formula & symmetry & case & theory & remark & result & lab value \\
\hline
MgZn4O5 & R-3m & - & rigid-ion Morse (force field) & - & C44 106.1 GPa; Hill-averaged Poisson ratio 0.251; longitudinal sound speed in the polycrystalline material 7.090 km/s; speed of sound (shear waves, polycrystal) 4.087 km/s; Debye temperature derived from elastic moduli 646.0 K & - \\
SnCaHf2O6 & Amm2 & - & HSE06@PBE & - & calculated lowest direct bandgap 4.398 eV & - \\
silver iodide & F-43m & (001) in-plane biaxial strain of -3% & PET-OMAD-S (machine-learned potential) & - & energy difference ΔE with respect to the unstrained lattice 2.756 meV per atom; mean in-plane normal stress in the tension-positive convention -0.451 GPa & - \\
InGaPAs & P-4m2 & +0.75% biaxial strain in the (001) plane & LDA & - & average volume per atom 23.7 Å³ per atom & - \\
yttrium aluminum nitride (YAl5N6) & P-3m1 & at 8 GPa & PBE0@PBE & - & calculated lowest direct bandgap 3.125 eV & - \\
zirconium tin sulfide (ZrSn2S6) & C2/m & (001) in-plane biaxial strain of -2.25% & LDA & - & CBM effective mass 0.64 m_0 & - \\
sodium cobalt ruthenium oxide (Na2CoRuO4) & C2/m & (100) in-plane biaxial strain of +2.4% & r²SCAN & - & magnetization M 0.62 μB per atom & - \\
sodium manganese tin telluride (Na2MnSnTe4) & Cm & - & GGA-PBE & - & average volume per atom 29.6 Å³ per atom & - \\
ordered Si2.5Ge0.5N4 & Pm & (001) in-plane biaxial strain of -0.75% & SevenNet-l3i5+D3(BJ) (machine-learned potential) & - & energy difference ΔE with respect to the unstrained lattice 1.564 meV per atom; mean in-plane normal stress in the tension-positive convention -3.109 GPa & - \\
tetragonal tin monoxide & - & - & rev-vdW-DF2 & - & relative energy vs. the Cmc21 polymorph -118.6 meV per atom & - \\
B2 NiAl & Pm-3m & - & GGA-PBEsol & - & density of states within about 0.2 eV of the Fermi energy 0.411 states/eV per atom; Fermi velocity averaged over the Fermi surface 7.403 10⁵ m/s; shear modulus (VRH average) 78.94 GPa; VRH Young's modulus 205.5 GPa; C11 223.6 GPa; C12 147.4 GPa & shear modulus = 71.5 GPa (polycrystal, 295 K), Young's modulus = 188 GPa, C11 = 212 GPa, C12 = 143.2 GPa (single crystal) \\
strontium gallium niobium oxide (Sr2GaNbO6) & P4/mmm & strained +3.6% in shear between [100] and [001] & HSE06@PBE & - & calculated lowest direct bandgap 3.414 eV & unstrained Sr2GaNbO6 (I4/m): band gap = 3.8 eV (powder, diffuse reflectance) \\
tantalum vanadium sulfide (TaVS5) & Amm2 & - & SevenNet-0 (machine-learned potential) & - & ΔHf -0.48 eV per atom & - \\
rock-salt lead telluride & - & +2% (001) biaxial strain, out-of-plane dimension fixed & LDA & - & calculated lowest direct bandgap 0.608 eV & unstrained PbTe (rocksalt, Fm-3m): smallest direct gap = 0.32 eV (300 K, direct) \\
cesium nickel oxide (Cs6Ni2O5) & C2/m & - & r²SCAN & - & largest atomic spin magnetic moment 1.410 Bohr magnetons & - \\
intermetallic TbZn2Ga & Fm-3m & - & GGA-PBEsol & - & average volume per atom 17.6 Å³ per atom & - \\
intermetallic MnFe2Co2Ni7 & Pmmm & -3% (001) biaxial strain, out-of-plane dimension fixed & GGA-PBE & doubtful & energy difference ΔE with respect to the unstrained lattice 28.35 meV per atom & - \\
ordered Cd0.5Zn0.5Se0.5Te0.5 & R3m & - & HSE06@PBE & - & calculated lowest direct bandgap 1.389 eV & - \\
dyscrasite (Ag3Sb) & Pmm2 & [001] axis strained uniaxially by +2% & GGA-PBEsol & - & density of states within about 0.2 eV of the Fermi energy 0.282 states/eV per atom; Fermi velocity averaged over the Fermi surface 9.373 10⁵ m/s; σ (uniaxial, tension positive) 1.145 GPa & - \\
TiPtNi2Si8 & Cmmm & - & GGA-PBE & - & density of states within about 0.4 eV of the Fermi energy 0.414 states/eV per atom & - \\
Be2YN2Cl & P-6m2 & +1.6% (0001) biaxial strain, out-of-plane dimension fixed & GGA-PBE & - & CBM effective mass 1.11 m_0 & - \\
InB2P3 & R3 & - & GGA-PBE & - & ΔHf 0.06 eV per atom & - \\
ZrCrN2 & P4/mmm & - & GGA-PBE & without LO-TO splitting & highest phonon wavenumber at q = 0 (without LO–TO splitting) 541 cm^-1 & - \\
manganese platinum telluride (MnPtTe2) & P-3m1 & - & PET-OMat-S (machine-learned potential) & - & C44 13.93 GPa; Hill-averaged Poisson ratio 0.416; longitudinal sound speed in the polycrystalline material 3.240 km/s; speed of sound (shear waves, polycrystal) 1.228 km/s; Debye temperature derived from elastic moduli 147.5 K & - \\
B2 AlRu & Pm-3m & - & GGA-PBE & - & ΔHf -0.62 eV per atom & formation enthalpy = -120 kJ/mol \\
sodium thallium chromium oxide (NaTlCr4O8) & Pmmn & - & PBE+U & - & average volume per atom 12.5 Å³ per atom & - \\
ordered WS1.5Se0.5 & Cm & - & PET-OMAD-S+D3(BJ) (machine-learned potential) & - & average volume per atom 17.1 Å³ per atom & - \\
lithium chromium telluride (LiCrTe2) & P-3m1 & - & HSE03 & - & largest atomic spin magnetic moment 3.388 Bohr magnetons & ordered moment = 2.36 μB (for Cr, 4 K, neutron powder diffraction) \\
ScGe2SbSe5 & - & 2D form, biaxial strain ε∥ = -1.5% & GGA-PBEsol & doubtful & ionization potential 4.64 eV & - \\
Ga2Al2SnO8 & C2/m & +3% uniaxial strain along [001], other dimensions held & GGA-PBE & - & hole effective mass mh* harmonically averaged over directions 2.803 m_0; energy difference ΔE with respect to the unstrained lattice 8.652 meV per atom; σ (uniaxial, tension positive) 8.385 GPa & - \\
iridium niobium sulfide (IrNbS) & Pmn2_1 & - & PET-MAD-S 1.6+D3(BJ) (machine-learned potential) & - & lowest zone-center optical phonon frequency (negative if imaginary) 103.8 cm^-1 & - \\
intermetallic Li3LaBi2 & P-3m1 & - & GGA-PBEsol & - & average volume per atom 23.6 Å³ per atom & volume = 24.06 Å³/atom (200 K, diffraction) \\